titanium aluminum carbide 312 MAX phase (+1% uniaxial strain along [11-20]) was studied in GGA-PBE, where its unit cell dimension c equals 18.62 angstrom, its density ρ equals 4.191 g/cm^3, its average nearest-neighbor distance equals 2.233 angstrom, its minimum distance from C to its nearest neighbors equals 2.075 angstrom, its maximum first-shell bond length around carbon equals 2.208 angstrom and its mean strain normal to the load axis equals -0.183 %. Measurements on unstrained Ti3AlC2 (P63/mmc) find a = 3.06, c = 18.66 Å (powder, X-ray diffraction) and a density of 4.21 g/cm³.
Within BLYP, yttrium scandium iron antimonide (Y₃Sc₃FeSb₂) (space group Amm2, #38) (+1% uniaxial strain along [010]) is found to have a calculated bandgap of 0.0 eV.
Within PET-OMAD-S (machine-learned potential), intermetallic La₂ScTl₉ (space group P3̄m1, #164) is found to have a ΔEf of -0.3 eV per atom.
Within optB86b-vdW, Bi₂Sb₂P₃I₃ (space group Cm, #8) (remark: doubtful: it includes the strain energy of another functional's geometry) is found to have a ΔEf of 0.0 eV per atom.
barium calcium titanium oxide (BaCaTi₂O₆) (space group Fm3̄m, #225) (+1.5% biaxial strain in the (111) plane, other dimensions held) was studied in optB88-vdW, where its calculated bandgap equals 1.7 eV.
Within GGA-PBE, a 2D form of Ge₂PBr (-2.4% biaxial strain in its plane) is found to have a strain energy per atom of 6.341 meV per atom and an average in-plane stress σ2D (+ tensile, − compressive) of -2.054 N/m.
Within CHGNet 0.3.0 (machine-learned potential), lanthanum diantimonide (LaSb₂) (space group Cmcm, #63) (-0.5% biaxial strain in the (001) plane) (remark: doubtful: it relaxed to a cell whose proportions differ from the given one's by over 8%) is found to have a strain energy per atom of 0.249 meV per atom and an average in-plane stress (tensile positive) of -0.254 GPa.
Within DFT-LDA, elpasolite CLLC (space group Fm3̄m, #225) (+2.25% shear strain between [001] and [110]) is found to have a calculated bandgap of 4.8 eV.
Within MACE-MPA-0 (machine-learned potential), WTi₃Si₂V₂ (space group Pm, #6) (remark: doubtful; without LO-TO splitting) is found to have a maximum zone-center phonon frequency (no LO-TO splitting) of 300 1/cm.
Within GGA-PBEsol, In₃B₅As₈ (space group Pm, #6) is found to have a V/N of 18 A^3/atom.
Sr3HfTi2O9 (space group P4/mmm) was studied in GGA-PBEsol, where its a-axis lattice constant equals 3.981 angstrom, its unit cell dimension c equals 11.84 angstrom, its density ρ equals 6.026 g/cm^3, its average nearest-neighbor distance equals 2.120 angstrom, its minimum distance from O to its nearest neighbors equals 1.916 angstrom and its maximum first-shell bond length around oxygen equals 2.075 angstrom.
cesium rubidium iodide (CsRbI₂) (space group P4/mmm, #123) was studied in GGA-PBEsol (remark: doubtful), where its hole conductivity effective mass (directional harmonic mean) equals 1.065 m0.
intermetallic NbV (space group Cmmm, #65) was studied in GGA-PBE, where its electronic DOS in a window of about ±0.2 eV centered on the Fermi energy equals 1.605 states/eV per atom and its mean Fermi speed equals 3.988 10⁵ m/s.
antimony selenide (Sb₂Se₃) (space group C2/m, #12) was studied in HSE (remark: doubtful: the step to a band edge, which was taken from another method's bands, may not hold here), where its calculated bandgap equals 0.5 eV. In experiments on Sb2Se3 (Pnma), the band gap is 1.2 eV (300 K).
Within PET-OMAD-S+D3(BJ) (machine-learned potential), In₂GaN₂As (space group Imm2, #44) is found to have a lowest ω_opt(Γ) (< 0 if imaginary) of 82.26 1/cm.
Within GGA-PBE, magnesium nickel oxide (MgNi₂O₄) (space group Fd3̄m, #227) is found to have a net magnetization of 0.3 μ_B/atom.
cadmium mercury sulfide (CdHgS₂) (space group P4̄m2, #115) (+6.75% shear strain between [110] and [001]) was studied in Stillinger-Weber (force field), where its strain energy per atom equals 13.28 meV per atom and its shear component of the stress tensor equals 2.515 GPa.
Within HSEsol, magnesium tin zinc oxide (MgSn₂ZnO₄) (space group P4/nmm, #129) (at 1 GPa) is found to have a calculated bandgap of 1.9 eV.
A sheet of CaSn3O4 was studied in GGA-PBE (remark: doubtful: it includes the strain energy of another functional's geometry), where its ΔEf equals -1.6 eV per atom.
lead niobium tin oxide (Pb₂NbSnO₆) (space group P4/mmm, #123) was studied in GGA-PBE, where its density ρ equals 8.486 g/cm^3, its average nearest-neighbor distance equals 2.206 angstrom, its a-axis lattice constant equals 4.131 angstrom, its unit cell dimension c equals 8.279 angstrom and its average nearest-neighbor distance at the 6-coordinate Nb site equals 2.037 angstrom.
Within GGA-PBE, barium strontium zirconium oxide (BaSrZr₂O₆) (space group Amm2, #38) (+1.6% biaxial strain in the (100) plane) is found to have a maximum first-shell bond length around oxygen of 2.195 angstrom and a strain along the (100) plane normal of -0.864 %.
zirconium cobalt germanide (ZrCoGe₂) (space group Pmc2₁, #26) was studied in GGA-PBE (remark: doubtful: it includes the strain energy of another functional's geometry), where its ΔEf equals -0.2 eV per atom.
W7Co (space group Cmmm) was studied in r²SCAN, where its ΔEf equals 0.1 eV per atom.
CuPt-ordered Ga₂PAs (space group R3m, #160) was studied in PET-MAD-S 1.6 (machine-learned potential), where its V/N equals 22 A^3/atom.